Calculated properties

| Formula | Space group | Case | lab value | Functional | Remark | Result |
|---|---|---|---|---|---|---|
| CO2 (carbon dioxide) | Pnma | at 2 gigapascals | CO2 (Pa-3) at ambient pressure: volume = 14.82 Å³/atom (150 K, diffraction) | MACE-MPA-0+D3(BJ) (machine-learned potential) | doubtful: it relaxed to a cell whose proportions differ from the given one's by over 8% | cell volume per atom 14.0 Å^3/atom |
| Zn2HgS2Te | I-4m2 | at 6 gigapascals | - | r²SCAN | - | cell volume per atom 22.6 Å^3/atom |
| C6H8N2O4 | P21/c | - | - | HSE06+D3(BJ) | - | formation enthalpy -0.45 eV atom⁻¹ |
| chi-WCo3 | - | biaxially strained by +1.6% in the (10-10) plane | - | DFT-LDA | - | density of states within about 0.2 eV of the Fermi energy 1.041 states/eV per atom |